Sc2GaAlO6 [P-6m2], at 4 GPa by PET-OMAD-S (machine-learned potential) → volume 10.5 Å³ per atom
CdMnS2 [Cm], -1.2% uniaxial strain along [100] by PET-OMat-S (machine-learned potential) → volume 24.0 Å³ per atom
TiSn2S3Se3 [P3m1] by rev-vdW-DF2 → volume 23.3 Å³ per atom
AgCu [P3m1], -0.75% biaxial strain in the (11-20) plane by r²SCAN → volume 14.5 Å³ per atom
Cu, +2.4% uniaxial strain along [111] by LDA → volume 11.1 Å³ per atom; vs experimental value: unstrained Cu (Fm-3m): volume = 11.83 Å³/atom (diffraction)
OsSbS [P21/c], +1.5% uniaxial strain along [100] by SevenNet-l3i5 (machine-learned potential) → volume 19.1 Å³ per atom
NaBaTiBiO6 [F-43m], at 3 GPa by r²SCAN+D3(BJ)-ATM → volume 12.9 Å³ per atom
Ta3Si [P42/n], -0.8% uniaxial strain along [001] by PBEsol → volume 16.5 Å³ per atom
Ti3AlN [Pm-3m] by MACE-MPA-0 (machine-learned potential) → volume 14.1 Å³ per atom
ordered Ga0.75In0.25N [Pm-3m] by LDA → volume 10.1 Å³ per atom
InAlAsSb [P3m1] by MACE-MPA-0 (machine-learned potential) → volume 29.4 Å³ per atom
SiGe [R3m], -2% biaxial strain in the (11-20) plane by MACE-MPA-0 (machine-learned potential) → volume 21.2 Å³ per atom
ordered Sc0.75Al0.25N [P-43m], -0.75% uniaxial strain along [110] by SevenNet-0+D3(BJ) (machine-learned potential) → volume 13.2 Å³ per atom
ordered Mg0.25Zn0.75O [Cm], +2.4% biaxial strain in the (100) plane by PBEsol → volume 12.0 Å³ per atom
Au3Ag2Cu2Sn2 [P3m1] by MACE-MPA-0 (machine-learned potential) → volume 18.0 Å³ per atom
ordered Ge0.375Si0.625 [Pmm2] by PBEsol → volume 21.1 Å³ per atom